First-principles data

| Crystal | Space group | Case | Functional | Remark | Result | observed |
|---|---|---|---|---|---|---|
| rhombohedral CaAu$_4$P$_2$ | #166 | - | r²SCAN | - | calculated density 11.06 g/cm^3; average distance from each atom to its closest neighbor 2.625 Å; a 4.424 Å; lattice constant c 23.64 Å; mean distance between the phosphorus site and the 4 closest atoms 2.551 Å | - |
| cubic cadmium oxide (CdO) | #225 | +2% biaxial strain in the (001) plane | r²SCAN | - | density of states within about 0.2 eV of the Fermi energy 0.044 states/eV per atom; elastic strain energy 6.412 meV/atom; ⟨σ$_∥$⟩ (tension positive) 3.745 GPa | - |
| cubic C$_4$H$_{12}$Br$_4$FeAs | #216 | +3% shear strain between [001] and [110] | rVV10 | - | m$_h$* (harmonic average over directions) 1.065 m₀; largest single-site spin moment (m$_{max}$) 3.672 μB; elastic strain energy 0.234 meV/atom; shear stress τ 0.166 GPa | - |
| Mg3Au2Zn | Cmmm | -3% uniaxial strain along [010], other dimensions held | r²SCAN | - | average distance from each atom to its closest neighbor 2.766 Å; shortest Au nearest-neighbour distance 2.733 Å; longest Au–X distance (X = first-shell neighbor) 3.432 Å | - |
| NbW2Se6 | Cm | - | r²SCAN+rVV10 | - | density of states within about 0.2 eV of the Fermi energy 0.385 states/eV per atom | - |
| tetragonal TeO$_2$F$_2$ | #123 | - | r²SCAN+D3(BJ) | - | median of the optical transition energies 10.92 eV | - |
| trigonal Hf$_4$ZrS$_5$Se$_5$ | #156 | - | HSE06+D3 | - | mean atomic volume 24 Å3/atom | - |
| orthorhombic Fe$_2$CoNiB$_4$ | #38 | - | PBEsol | - | total magnetic moment per atom 0.2 μB per atom | - |
| tetragonal Zr$_3$MoCo$_2$Cu$_2$ | #99 | - | SevenNet-l3i5 (machine-learned potential) | doubtful: it relaxed to a cell whose proportions differ from the given one's by over 8% | Voigt–Reuss–Hill shear modulus 33.79 GPa; E$_{Hill}$ 93.23 GPa; second-order elastic constant C$_{11}$ 201.7 GPa; second-order elastic constant C$_{12}$ 71.12 GPa; second-order elastic constant C$_{13}$ 114.1 GPa; second-order elastic constant C$_{33}$ 160.2 GPa | - |
| rhombohedral Mg$_2$ScBiO$_6$ | #146 | - | r²SCAN | - | bulk modulus 153 GPa | - |
| MgSc3Cu2 | P4/mmm | - | PET-OMat-S (machine-learned potential) | - | bulk modulus 59 GPa | - |
| CH4N2S | Pmc21 | - | HSE06+D3 | - | a 8.456 Å; lattice parameter b 5.492 Å; lattice constant c 7.520 Å; calculated density 1.448 g/cm^3; average distance from each atom to its closest neighbor 1.139 Å | a = 8.519 Å (123 K, diffraction, on the paper's own axes) |
| tetragonal Pb$_3$Zn$_2$S$_5$ | #119 | - | MACE-MPA-0 (machine-learned potential) | - | E$_{form}$ -0.5 eV/atom | - |
| Ru2CoPt4Al | P4/mmm | - | PBEsol+DMFT | not the ground state | max. long-lived d moment (PM state) 1.259 μB; largest unscreened (instantaneous) d-shell local moment 1.801 μB; mass enhancement factor 1.924 | - |
| orthorhombic Li$_2$HgGeS$_2$Se$_2$ | #42 | on the lattice of Li2HgSiS2Se2 | LDA | - | calculated band gap E$_g$ 1.2 eV | - |
| monoclinic Na$_5$NpO$_6$ | #12 | +0.75% biaxial strain in the (100) plane | PET-OMat-S+D3(BJ) (machine-learned potential) | - | elastic strain energy 0.551 meV/atom; ⟨σ$_∥$⟩ (tension positive) 0.917 GPa | - |
| monoclinic AcLaTl$_2$Te$_3$Se | #12 | - | HSE06 | - | calculated direct band gap 2.018 eV; m$_h$* (harmonic average over directions) 0.285 m₀ | - |
| trigonal NaLiVF$_6$ | #149 | - | PET-OMat-S (machine-learned potential) | - | lowest ω$_{opt}$(Γ) (< 0 if imaginary) 81.14 cm^-1 | - |
| TaFe2Al | P4/mmm | on the lattice of VFe2Al | PBEsol | - | lowest ω$_{opt}$(Γ) (< 0 if imaginary) 176.6 cm^-1 | - |
| C6N6O3 | P21 | +2.25% biaxial strain in the (001) plane, other dimensions held | HSE06+D3(BJ) | doubtful | m$_h$* (harmonic average over directions) 6.291 m₀ | - |
| In2Sc3GaN6 | Pm | - | PBEsol | - | calculated band gap E$_g$ 1.2 eV | - |
| cubic Co$_7$Al | #225 | +1.6% biaxial strain in the (001) plane | PBEsol | - | total magnetic moment per atom 1.2 μB per atom | - |
| trigonal AuAgCl$_6$ | #149 | - | PBEsol0 | doubtful | calculated band gap E$_g$ 1.7 eV | - |
| Ta2NbMo3 | I4/mmm | -1.5% biaxial strain in the (001) plane | mTASK | - | density of states within about 0.4 eV of the Fermi energy 0.634 states/eV per atom | - |